First-principles data

PBE0@PBE run on ZnTa2O6 (zinc tantalate) [C2/m], at 5 GPa finished: theoretical lowest direct bandgap = 6.611 eV; vs experiment: ZnTa2O6 (Pbcn) at ambient pressure: band gap = 4.36 eV
HSE06 run on ordered Ga0.2Al0.8N [R3m] finished: theoretical lowest direct bandgap = 4.495 eV
LDA run on SnOS [P213] (remark: doubtful: the gap is so narrow that the bands may be crossed or inverted) finished: theoretical lowest direct bandgap = 0.233 eV
PBE run on Cd2HgZnTe4 [P3m1] finished: theoretical lowest direct bandgap = 0.157 eV
HSE06@PBE run on ordered In0.5Al1.5O3 [R3], under biaxial strain of -1.5% in the (11-20) plane finished: theoretical lowest direct bandgap = 5.599 eV
PBEsol run on In7P5As2 [R3m], -1.2% [0001] uniaxial strain finished: theoretical lowest direct bandgap = 0.165 eV
HSE06 run on Sr2SnTiO6 [P4/mmm], at 12 GPa finished: theoretical lowest direct bandgap = 4.903 eV
GW (G0W0@PBE) run on Li2RhScO4 [P-3m1], using the Li2RhAlO4 cell parameters finished: theoretical lowest direct bandgap = 2.571 eV
GW (G0W0@LDA) run on HfSnO4 [Cmmm] finished: theoretical lowest direct bandgap = 3.991 eV
PBEsol0 run on FeScO3 [R32], using the FeGaO3 cell parameters finished: theoretical lowest direct bandgap = 4.715 eV, maximum spin magnetic moment on a single atom = 3.872 μB; vs experiment: unstrained FeScO3 (R3c): ordered moment = 3.71 μB (for Fe, 5 K, neutron powder diffraction)
r2SCAN0 run on 3R-molybdenum(IV) selenide [R3m], under biaxial strain of -1.5% in the (0001) plane finished: theoretical lowest direct bandgap = 2.934 eV; vs experiment: unstrained MoSe2 (2H, P63/mmc): smallest direct gap = 1.6 eV
PBEsol run on InAlO3 [R32], +1.5% uniaxial strain along [1-100] finished: theoretical lowest direct bandgap = 2.683 eV